DFT results

PET-OMAD-S (machine-learned potential) gives RuCuAl (space group I4mm) a Hill shear modulus of 56.46 GPa, an E_Hill of 153.6 GPa, an elastic stiffness coefficient c11 of 203.2 GPa, an elastic stiffness coefficient c12 of 174.6 GPa, an elastic stiffness coefficient c13 of 166.8 GPa and an elastic stiffness coefficient c33 of 225.8 GPa.
PET-OMat-S (machine-learned potential) gives YLaAl2Si2 (space group No. 44) a Hill shear modulus of 49.02 GPa, an E_Hill of 122.1 GPa, a Poisson's ratio νH in the Hill approximation of 0.246, a longitudinal wave speed cL in a polycrystal of 5.807 km/s, an isotropic aggregate VS of 3.371 km/s and a Debye temperature from elastic constants of 399.4 K.
SevenNet-l3i5 (machine-learned potential) predicts that Zr5Al2C3 (space group R-3m) has a Hill shear modulus of 73.25 GPa, an E_Hill of 184.9 GPa, an elastic stiffness coefficient c11 of 237.3 GPa, an elastic stiffness coefficient c12 of 86.11 GPa, an elastic stiffness coefficient c13 of 81.04 GPa and an elastic stiffness coefficient c33 of 198.3 GPa.
SevenNet-0 (machine-learned potential) gives PbSrTi2O6 (space group No. 25) a Hill shear modulus of 37.81 GPa, an E_Hill of 92.30 GPa, a Poisson's ratio νH in the Hill approximation of 0.221, a longitudinal wave speed cL in a polycrystal of 4.282 km/s, an isotropic aggregate VS of 2.563 km/s and a Debye temperature from elastic constants of 350.0 K.
DFT-PBEsol gives rock-salt magnesium selenide a Hill shear modulus of 44.53 GPa, an E_Hill of 108.9 GPa, an elastic stiffness coefficient c11 of 127.8 GPa, an elastic stiffness coefficient c12 of 34.31 GPa and an elastic stiffness coefficient c44 of 43.11 GPa.
MACE-MPA-0 (machine-learned potential) gives scandium niobate (space group No. 14) a Hill shear modulus of 92.36 GPa, an E_Hill of 239.7 GPa, a Poisson's ratio νH in the Hill approximation of 0.297, a longitudinal wave speed cL in a polycrystal of 8.037 km/s, an isotropic aggregate VS of 4.315 km/s and a Debye temperature from elastic constants of 640.0 K.
PET-OMat-S (machine-learned potential) gives Cs3NbAl2Ge3 (space group No. 189) a Hill shear modulus of 13.88 GPa, an E_Hill of 35.49 GPa, an elastic stiffness coefficient c11 of 66.70 GPa, an elastic stiffness coefficient c12 of 35.52 GPa, an elastic stiffness coefficient c13 of 5.19 GPa and an elastic stiffness coefficient c33 of 37.33 GPa.
SevenNet-l3i5 (machine-learned potential) predicts that ZnTe (space group F-43m) has a Hill shear modulus of 19.30 GPa, an E_Hill of 50.72 GPa, an elastic stiffness coefficient c11 of 59.88 GPa, an elastic stiffness coefficient c12 of 38.22 GPa and an elastic stiffness coefficient c44 of 28.40 GPa. In the lab, it shows a shear modulus of 23.4 GPa, a Young's modulus of 61.3 GPa (bulk sample, nanoindentation), a C11 of 71.3 GPa (300 K), a C12 of 40.7 GPa (cubic) and a C44 of 31.2 GPa (300 K).
MACE-MPA-0+D3(BJ) (machine-learned potential) predicts that Cs2BaPbCl6 (space group No. 123) has a Hill shear modulus of 8.81 GPa, an E_Hill of 23.19 GPa, an elastic stiffness coefficient c11 of 49.79 GPa, an elastic stiffness coefficient c12 of 6.73 GPa, an elastic stiffness coefficient c13 of 6.19 GPa and an elastic stiffness coefficient c33 of 51.95 GPa.
PBE+D3(BJ) predicts that Bi3SbSe6 (space group R-3m) has a Hill shear modulus of 24.31 GPa, an E_Hill of 60.46 GPa, an elastic stiffness coefficient c11 of 88.45 GPa, an elastic stiffness coefficient c12 of 24.50 GPa, an elastic stiffness coefficient c13 of 25.30 GPa and an elastic stiffness coefficient c33 of 44.66 GPa.
SevenNet-l3i5 (machine-learned potential) predicts that Si2P2O (space group No. 36) has a Hill shear modulus of 27.32 GPa, an E_Hill of 62.28 GPa, a Poisson's ratio νH in the Hill approximation of 0.140, a longitudinal wave speed cL in a polycrystal of 5.169 km/s, an isotropic aggregate VS of 3.345 km/s and a Debye temperature from elastic constants of 415.1 K.
Stillinger-Weber (force field) gives Cd2Hg2ZnSe5 (space group No. 44) a Hill shear modulus of 24.81 GPa, an E_Hill of 64.70 GPa, a Poisson's ratio νH in the Hill approximation of 0.304, a longitudinal wave speed cL in a polycrystal of 3.617 km/s, an isotropic aggregate VS of 1.920 km/s and a Debye temperature from elastic constants of 213.5 K.